DFT results

| Crystal | Space group | Theory | Computed band gap [eV] | observed |
|---|---|---|---|---|
| monoclinic K₂Ni(CO₃)₂·4H₂O | P2₁/c | r²SCAN+U+rVV10 | 4.4 | - |
| trigonal KNpGeBr₆ | P3̄1c | r²SCAN+U | 2.8 | - |
| cubic Ba₂BiTaO₆ | Fm3̄m | GW (G0W0 from r²SCAN) | 4.1 | Ba2BiTaO6 (R-3): band gap 3.2 eV (film, 40 nm, optical absorption) |
| Bi3B5O12 | Pnma | HSE | 4.7 | - |
| tetragonal BaCa₄Au₄ | P4₂/n | r²SCAN | 0.0 | - |
| orthorhombic LaHf₂F₁₁ | Ibam | HSE | 9.0 | - |
| Ag2ZrSe3 | P1 | HSE | 1.4 | - |
| tetragonal Sr₂InMoO₆ | I4/mmm | r²SCAN+U | 1.2 | - |